Calculated properties

DFT-r2SCAN run on Pb5Ge2Sn3 (Imm2), -1% biaxial strain in the (010) plane finished: average volume per atom = 35.5 Å³/atom
DFT-PBEsol run on SrAuZnAs₂ (I-4m2) finished: formation energy = -0.52 eV/atom
DFT-HSE06 run on Ag₈Cu (P-3m1) finished: calculated bandgap = 0.00 eV
DFT-HSE06 run on neptunium trichloride (NpCl₃) (P6₃/m) finished: calculated bandgap = 3.09 eV
DFT-r2SCAN run on Sr₂HfNiO₆ (P4/mmm), -2.25% biaxial strain in the (110) plane, other dimensions held finished: net spin moment = 0.01 μ_B/atom
PET-OMat-S (machine-learned potential) run on ZrCrW (P-4m2) (remark: without LO-TO splitting) finished: highest phonon wavenumber at q = 0 (without LO–TO splitting) = 313 1/cm
DFT-r2SCAN run on YCuSi (P4/nmm), at 3 GPa finished: calculated bandgap = 0.00 eV
optB88-vdW run on SnSi₄C₅ (R3m) finished: calculated bandgap = 1.05 eV
DFT-HSE06 run on Pb₄Te₂SSe (Cm) (remark: doubtful: it includes the strain energy of another functional's geometry) finished: formation energy = -0.41 eV/atom
GW (G0W0@PBE) run on AlB5N6 (P3m1), -1.2% biaxial strain in the (10-10) plane finished: calculated bandgap = 4.96 eV
DFT-PBEsol run on BaCu2Sb2 (P4/nmm) finished: N(E) within ~0.2 eV of E_F = 0.349 states/eV per atom
r²SCAN+D4 run on Ba3CaAg4Se2Te2F4 (I4mm), +2.4% biaxial strain in the (001) plane finished: calculated minimum direct band gap = 1.470 eV
DFT-r2SCAN run on Ba₃SrW₂O₆F₈ (P1) finished: ρ = 6.071 g/cm3, average nearest-neighbor distance ⟨d_NN⟩ = 2.172 Å, a = 7.118 Å, unit-cell parameter b = 7.316 Å, unit-cell parameter c = 7.386 Å, average of the 8 shortest interatomic distances from the Sr site = 2.642 Å
MACE-MPA-0 (machine-learned potential) run on Fe3Zn (Immm) (remark: without LO-TO splitting) finished: highest phonon wavenumber at q = 0 (without LO–TO splitting) = 256 1/cm
DFT-PBEsol run on Ba₂BiI (P4/mmm) finished: formation energy = -1.37 eV/atom
DFT-HSE06 run on MoSn₃Se₈ (P-3m1) finished: calculated bandgap = 0.00 eV
DFT-PBEsol run on Nb₅Cu (P4/mmm) finished: bulk elastic modulus = 182 GPa
DFT-r2SCAN run on Nb₂Si₃C₅ (I-4m2), -3.6% biaxial strain in the (001) plane finished: ε_zz (z normal to the (001) plane) = 3.003 %
PBE0-1/3 run on C₁₆H₈S₃ (P2₁2₁2₁) finished: calculated bandgap = 4.83 eV
BLYP run on B2 HfRu (Pm-3m) finished: average volume per atom = 17.7 Å³/atom [measured: volume = 16.90 Å³/atom (diffraction)]
DFT-HSE06 run on Sc₄Ir₃ (R-3m), -1% uniaxial strain along [11-20] finished: average volume per atom = 18.5 Å³/atom
HSE06+D3(BJ) run on Hf₄Ta₄TeSe₃ (I4mm) finished: formation energy = -0.83 eV/atom
r²SCAN+D3(BJ) run on CuC2N3 (Cmcm), +1.2% shear strain between [001] and [100] finished: calculated minimum direct band gap = 2.428 eV
MACE-MPA-0 (machine-learned potential) run on Sc₆CSb (R-3) (remark: doubtful) finished: lowest optical phonon frequency at Γ (imaginary shown as negative) = 14.78 1/cm
vdW-DF3-opt1 run on Mn₆O (P-31m), -2.25% uniaxial strain along [11-20], other dimensions held finished: N(E) within ~0.2 eV of E_F = 1.108 states/eV per atom
DFT-HSE06 run on Zr₆WSb₂ (P-62m) finished: N(E) within ~0.2 eV of E_F = 0.544 states/eV per atom
SG4 run on Mg2YIn3 (Cmmm) finished: N(E) within ~0.2 eV of E_F = 0.415 states/eV per atom
GAM run on Sn₂Ge₂SSe₃ (I4/mmm), at 3 GPa finished: calculated bandgap = 0.00 eV
DFT-PBEsol run on dimolybdenum carbide (Mo₂C) (I4/mcm) finished: N(E) within ~0.2 eV of E_F = 0.660 states/eV per atom
DFT-PBEsol run on GdY2Ag3In3 (Amm2), -0.5% biaxial strain in the (001) plane finished: average volume per atom = 22.5 Å³/atom
DFT-HSE06 run on BaCdBiH (P4/nmm) (remark: doubtful: it includes the strain energy of another functional's geometry) finished: formation energy = -0.60 eV/atom
DFT-r2SCAN run on Ca₂Ni₄AgBi₃ (P-4m2), on the lattice of Ca2Ni4AgSb3 finished: average nearest-neighbor distance ⟨d_NN⟩ = 2.649 Å, avg. 1NN shell distance (Bi site) = 2.526 Å